{"formula": "Zn7S6Te", "sg": "Imm2", "xc": "DFT (r2SCAN)", "volume [Å³/atom]": 20.7}
{"formula": "triclinic zinc metatitanate", "sg": "P-1, no. 2", "xc": "DFT (PBEsol)", "volume [Å³/atom]": 14.1}
{"formula": "rhombohedral gadolinium(III) oxide", "sg": "R-3c, no. 167", "xc": "r2SCANh", "volume [Å³/atom]": 15.3, "experimental value": "Gd2O3 (Ia-3): volume = 15.70 Å³/atom (diffraction)"}
{"formula": "monoclinic Sn5GeSi4C2", "sg": "Cm, no. 8", "case": "-2% biaxial strain in the (001) plane", "xc": "PET-MAD-S 1.6 (machine-learned potential)", "volume [Å³/atom]": 21.2}
{"formula": "tetragonal NbRh2Al", "sg": "P4/mmm, no. 123", "xc": "PET-OMAD-S (machine-learned potential)", "volume [Å³/atom]": 14.3}
{"formula": "W2Ta2Si7Ge", "sg": "I4mm", "xc": "DFT (PBEsol)", "volume [Å³/atom]": 14.0}
{"formula": "Ba2Bi2S5", "sg": "C2/m", "xc": "PET-OMAD-S (machine-learned potential)", "volume [Å³/atom]": 29.5}
{"formula": "monoclinic MgZnHg2S4", "sg": "Cm, no. 8", "xc": "SevenNet-l3i5 (machine-learned potential)", "volume [Å³/atom]": 24.2}
{"formula": "LaPtNiAl", "sg": "R3m", "xc": "DFT (r2SCAN)", "volume [Å³/atom]": 19.8}
{"formula": "tetragonal CaGaAlS4", "sg": "P4/nbm, no. 125", "xc": "CAM-B3LYP", "volume [Å³/atom]": 22.7}
{"formula": "tetragonal tricesium hexafluoroscandate", "sg": "I4/m, no. 87", "xc": "r2SCAN+SOC", "volume [Å³/atom]": 21.9}
{"formula": "monoclinic AlBiO3", "sg": "C2/m, no. 12", "xc": "r2SCAN+D4", "volume [Å³/atom]": 12.0}
{"formula": "trigonal Ga4P3As", "sg": "P3m1, no. 156", "case": "+0.5% biaxial strain in the (11-20) plane", "xc": "SCAN+rVV10", "volume [Å³/atom]": 20.9}
{"formula": "hexagonal CsYS2", "sg": "P6_3/mmc, no. 194", "xc": "WC", "volume [Å³/atom]": 28.0}
{"formula": "tetragonal Pb2SeTe", "sg": "P4/nmm, no. 129", "xc": "HISS", "volume [Å³/atom]": 31.8}
{"formula": "trigonal BaMgPH", "sg": "P3m1, no. 156", "xc": "PET-OMat-S (machine-learned potential)", "volume [Å³/atom]": 21.5}
{"formula": "tetragonal WRuNi2", "sg": "I-4m2, no. 119", "xc": "DFT (r2SCAN)", "volume [Å³/atom]": 12.6}
{"formula": "tetragonal TaRu", "sg": "P4/nmm, no. 129", "xc": "DFT (PBEsol)", "volume [Å³/atom]": 15.7, "experimental value": "TaRu (P4/mmm): volume = 15.96 Å³/atom (diffraction)"}
{"formula": "triclinic NaAuCdSiS2Se2", "sg": "P1, no. 1", "xc": "PET-MAD-S 1.6 (machine-learned potential)", "volume [Å³/atom]": 24.4}
{"formula": "tetragonal YTaAs", "sg": "I4/mmm, no. 139", "xc": "DFT (LDA)", "volume [Å³/atom]": 19.5}
{"formula": "cubic lithium hexafluorophosphate", "sg": "Fm-3m, no. 225", "xc": "vdW-DF3-opt1", "volume [Å³/atom]": 12.0}
{"formula": "cubic polonium(IV) oxide", "sg": "Fm-3m, no. 225", "case": "+3% biaxial strain in the (001) plane", "xc": "PET-MAD-S 1.6+D3(BJ) (machine-learned potential)", "volume [Å³/atom]": 14.0, "experimental value": "unstrained PoO2 (Fm-3m): volume = 15.33 Å³/atom (diffraction)"}
{"formula": "trigonal Y2SSeH2", "sg": "P-3m1, no. 164", "xc": "SCAN", "volume [Å³/atom]": 15.9}
{"formula": "rhombohedral Ge3Sn11", "sg": "R3m, no. 160", "xc": "rev-vdW-DF2", "volume [Å³/atom]": 34.5}